Calculations on ordered Sc$_{4.5}$Al$_{1.5}$N in P4/mmm, #123 with r2SCAN meta-GGA (remark: the magnetic order is undecided) yield a largest atomic moment of 0.48 μB, a magnetisation of 0.00 T, a size of the spin polarisation at Fermi level of 0.00 % and a lead of parallel spins over the best other order of -2 meV per magnetic atom.

Calculations on TcSi$_7$O$_{16}$ in P1, #1 with r2SCAN0 (remark: the magnetic order is undecided) yield a largest atomic moment of 1.53 μB, a magnetisation of 0.09 T and a lead of parallel spins over the best other order of 0.0 meV per magnetic atom.

With r2SCAN meta-GGA, we obtain for VGa$_{24}$In$_7$N$_{32}$ in P$\bar{4}$3m, #215 (remark: the magnetic order is undecided) a largest atomic moment of 1.45 μB, a magnetisation of 0.03 T, a size of the spin polarisation at Fermi level of 84 % and a lead of parallel spins over the best other order of 0.0 meV per magnetic atom.

Calculations on Al$_2$Mn$_3$Ge in C2/m, #12 with r2SCAN meta-GGA yield a largest atomic moment of 3.23 μB, a magnetisation of 0.00 T, a size of the spin polarisation at Fermi level of 0.00 % and a lead of parallel spins over the best other order of -76 meV per magnetic atom.

With r2SCAN meta-GGA, we obtain for AlCoFe$_{14}$ in Cmmm, #65 a largest atomic moment of 2.83 μB, a magnetisation of 2.37 T, a size of the spin polarisation at Fermi level of 37 % and a lead of parallel spins over the best other order of 95 meV per magnetic atom.

With r2SCAN+U, we obtain for Ni$_3$Na$_2$O$_5$ in C2/m, #12 (remark: the magnetic order is undecided) a largest atomic moment of 1.51 μB, a magnetisation of 0.00 T, a size of the spin polarisation at Fermi level of 0.00 % and a lead of parallel spins over the best other order of -18 meV per magnetic atom.

Calculations on V$_{12}$PbO$_{30}$ in P1, #1 with r2SCAN+U yield a largest atomic moment of 0.60 μB, a magnetisation of 0.00 T and a lead of parallel spins over the best other order of -1 meV per magnetic atom.

Calculations on MoZrO$_4$ in I4$_1$/amd, #141 with r2SCAN+rVV10 yield a largest atomic moment of 1.24 μB, a magnetisation of 0.00 T and a lead of parallel spins over the best other order of -4 meV per magnetic atom.

Calculations on spinel Mn$_2$ZnO$_4$ with HSE06 hybrid DFT yield a largest atomic moment of 3.30 μB, a magnetisation of 0.00 T and a lead of parallel spins over the best other order of -51 meV per magnetic atom.

Measurements on TiNiO3 (R-3) find an ordered moment of 2.3 μB (for Ni, neutron diffraction). Measurements on TiNiO3 (R-3) find a saturation moment per atom of 0.446 μB (in a saturating field, 1.5 K, pulsed-field magnetisation). Calculations on LiNbO3-type TiNiO$_3$ with r2SCAN+U yield a largest atomic moment of 1.67 μB, a magnetisation of 0.00 T and a lead of parallel spins over the best other order of -7 meV per magnetic atom.

With HSE06 hybrid DFT, we obtain for Al$_7$CoGd$_8$O$_{24}$ in P$\bar{1}$, #2 a largest atomic moment of 6.88 μB, a magnetisation of 0.00 T and a lead of parallel spins over the best other order of -1 meV per magnetic atom.

Calculations on MoTa$_3$S$_8$ in R3m, #160 with r2SCAN+rVV10 (remark: the magnetic order is undecided) yield a largest atomic moment of 0.21 μB, a magnetisation of 0.00 T and a size of the spin polarisation at Fermi level of 0.00 %.

Measurements on BaNd2CoO5 (Immm) find an ordered moment of 3.08 μB (for Co, 1.5 K, neutron powder diffraction). With r2SCAN meta-GGA, we obtain for BaNd2CoO5 in Immm (remark: 4f moments left out) a largest atomic moment of 2.41 μB, a magnetisation of 0.00 T and a lead of parallel spins over the best other order of -83 meV per magnetic atom.

With r2SCAN+U, we obtain for ordered Hf$_{0.125}$Zr$_{0.875}$MoO$_4$ in I$\bar{4}$2m, #121 a largest atomic moment of 1.31 μB, a magnetisation of 0.37 T and a lead of parallel spins over the best other order of 1 meV per magnetic atom.

Calculations on SmCrGeO5 in Pbam with r2SCAN+U (remark: 4f moments left out) yield a largest atomic moment of 2.38 μB, a magnetisation of 0.00 T and a lead of parallel spins over the best other order of -39 meV per magnetic atom.

With r2SCAN+D4, we obtain for 2H-TaSe$_2$ in P6$_3$/mmc, #194 (remark: the magnetic order is undecided) a largest atomic moment of 0.40 μB and a size of the spin polarisation at Fermi level of 37 %.

With r2SCAN+rVV10, we obtain for Li3Ba2MgSb4 in P-4m2 (remark: the magnetic order is undecided) a largest atomic moment of 0.06 μB, a magnetisation of 0.03 T, a size of the spin polarisation at Fermi level of 40 % and a lead of parallel spins over the best other order of 2 meV per magnetic atom.

With r2SCAN+rVV10, we obtain for Mo$_2$MnSe$_4$ in C2/m, #12 a largest atomic moment of 4.22 μB, a magnetisation of 0.00 T and a lead of parallel spins over the best other order of -46 meV per magnetic atom.

Calculations on PtSi15C16 in Cm with r2SCAN meta-GGA yield a largest atomic moment of 0.38 μB, a magnetisation of 0.00 T and a lead of parallel spins over the best other order of -20 meV per magnetic atom.

Calculations on BaGd2NiO5 in Immm with HSE06 hybrid DFT yield a largest atomic moment of 6.87 μB, a magnetisation of 0.00 T and a lead of parallel spins over the best other order of -21 meV per magnetic atom.

Calculations on PrLiP in P6$_3$/mmc, #194 with r2SCAN+rVV10 (remark: 4f moments left out) yield a largest atomic moment of 0.19 μB, a magnetisation of 0.11 T, a size of the spin polarisation at Fermi level of 13 % and a lead of parallel spins over the best other order of 23 meV per magnetic atom.

With r2SCANh, we obtain for NbCuO$_3$F in P$\bar{1}$, #2 a largest atomic moment of 0.74 μB, a magnetisation of 0.00 T and a lead of parallel spins over the best other order of -1 meV per magnetic atom.

With r2SCAN meta-GGA, we obtain for NiPt3 in R-3m (remark: the magnetic order is undecided) a largest atomic moment of 1.12 μB, a magnetisation of 0.34 T, a size of the spin polarisation at Fermi level of 19 % and a lead of parallel spins over the best other order of 2 meV per magnetic atom.

Calculations on NiLa$_2$ in C2/m, #12 with r2SCAN meta-GGA (remark: the magnetic order is undecided) yield a largest atomic moment of 0.08 μB, a magnetisation of 0.06 T and a size of the spin polarisation at Fermi level of 1 %.